DFT results

Task: estimate the PET-OMat-S (machine-learned potential) result for NiCoO2 (R-3m).
Answer: average volume per atom 10.0 Å^3/atom

Task: estimate the PBEsol result for Li2Mn2PAs (P4mm).
Answer: net magnetization 0.00 Bohr magnetons per atom

Q: What does PBE0@PBE give for SnO2 (P63mc) (+4.5% biaxial strain in the (0001) plane)?
A: The calculated band gap is 2.58 eV.
As measured, unstrained SnO2 (rutile, P42/mnm) has a band gap of 3.8 eV (powder, UV-vis-NIR diffuse reflectance).

Task: estimate the HSE06 result for GaSc4N5 (R-3m).
Answer: calculated direct band gap 2.506 eV